Calculated properties

Within hybrid DFT (HSE06), monoclinic yttrium manganese gallium boride Y2Mn2Ga2B in C2/m, No. 12 (ε_biax = -1% in the (100) plane) is found to have a volume per atom of 16 Å³/atom. Within DFT (r2SCAN), hexagonal Ta4AuC2As in P-6m2, No. 187 (ε_biax = -0.8% in the (0001) plane) is found to have a volume per atom of 14 Å³/atom. Within DFT (r2SCAN), Zr3Co4Si4 in Immm (-0.8% biaxial strain in the (001) plane) is found to have a volume per atom of 14 Å³/atom. Within DFT (LDA), hexagonal MnAl2Ga intermetallic in P63/mmc, No. 194 (up-up-down-down antiferromagnetic order) (remark: doubtful) is found to have a volume per atom of 14 Å³/atom. Within DFT (r2SCAN), orthorhombic Fe7Pd intermetallic in Pmmm, No. 47 is found to have a volume per atom of 12 Å³/atom. Within DFT-PBEsol, trigonal GaAl3AsSb3 in P3m1, No. 156 (ε_biax = -1% in the (10-10) plane) is found to have a volume per atom of 27 Å³/atom. Within DFT (r2SCAN), cubic perovskite AgNiF3 is found to have a volume per atom of 12 Å³/atom. Within r²SCAN+rVV10, monoclinic C2H6Cd in P21/c, No. 14 is found to have a volume per atom of 10 Å³/atom. In experiments on it, the volume is 11.16 Å³/atom (150 K, diffraction). Within DFT (r2SCAN), monoclinic PtCuZn4 intermetallic in C2/m, No. 12 is found to have a volume per atom of 14 Å³/atom. trigonal sodium lithium zinc sulfide NaLiZnS2 in P3m1, No. 156 (ε_biax = -0.75% in the (0001) plane) was studied in rSCAN, where its volume per atom equals 18 Å³/atom. orthorhombic In3AlAs2Sb2 in Amm2, No. 38 was studied in PET-OMat-S (machine-learned potential), where its volume per atom equals 31 Å³/atom. orthorhombic TiCu2 intermetallic in Cmcm, No. 63 (-0.75% [001] uniaxial strain) was studied in EAM (force field) (remark: doubtful: it relaxed to a cell whose proportions differ from the given one's by over 8%), where its volume per atom equals 14 Å³/atom.